DFT results

When NaMo2O4 (space group C2/c) is calculated with r²SCAN+U, the G is 40 GPa and the Young's modulus E is 107 GPa.

We ran r²SCAN+U+rVV10 on CsMn4NCl6 (space group F-43m) and found that its total magnetic moment per atom is 0.00 μ_B/atom.

We ran hybrid DFT (HSE06) on lutetium chromium nitride (Lu₂Cr₇N₉) (space group P3̄m1) and found that its average volume per atom is 9.8 Å^3/atom.

We ran DFT (r2SCAN) on the V-Mo compound VMo (space group Pm3̄m) and found that its ΔE_f is -0.13 eV/atom.

When Mg2Ga2O5 (space group C2/m) is calculated with DFT (r2SCAN), the computed band gap E_g is 2.96 eV.

When CsBaLaIrO₆ (space group F4̄3m) is calculated with DFT (r2SCAN), the saturation magnetization is 0.00 T.

When Bi₄As₂Te₃ (space group P3̄m1) is calculated with r²SCAN+D4, the ΔE_f is -0.14 eV/atom.

When Sc2RhIr11Sn2B2 (space group P4mm) is calculated with hybrid DFT (HSE06), the B (HSE06) is 280 GPa, the elastic shear modulus μ at the HSE06 level is 145 GPa and the HSE06 Young's modulus is 370 GPa.

We ran DFT (r2SCAN) on tungsten ruthenium carbide (W₂RuC) (space group Amm2) and found that its total magnetic moment per atom is 0.00 μ_B/atom.

We ran hybrid DFT (HSE06) on calcium magnesium silicide (CaMgSi) (space group F4̄3m) and found that its computed band gap E_g is 1.08 eV. Experiment gives CaMgSi (Pnma) a band gap of 0.26 eV (photoemission).

When FrAcPo2 (space group Fm-3m) is calculated with r²SCAN+rVV10, the total magnetic moment per atom is 0.00 μ_B/atom.

When platinum vanadium telluride (PtV₂Te₃) (space group P3m1) is calculated with r²SCAN+rVV10, the largest local moment is 2.51 μ_B, the saturation magnetization is 0.00 T, the magnitude of the spin polarization at the Fermi level is 7 % and the energy gain of the FM state over the most stable alternative spin configuration is -136 meV per magnetic atom.

When barium vanadium oxide (BaV₈O₂₀) (space group P2) is calculated with r²SCAN+U, the bulk elastic modulus is 31 GPa.

When a (001)-oriented SrLa₃Y₃HfO₁₂ surface (space group P1) is calculated with DFT (r2SCAN), the γ_surf is 1.17 J m⁻².

When Sr4ZnO5 (space group Pnma) is calculated with DFT (r2SCAN), the ΔE_f is -2.64 eV/atom.

We ran hybrid DFT (HSE06) on LiBaBiIrO6 (space group Cm) (remark: the magnetic order is undecided) and found that its total magnetic moment per atom is 0.00 μ_B/atom.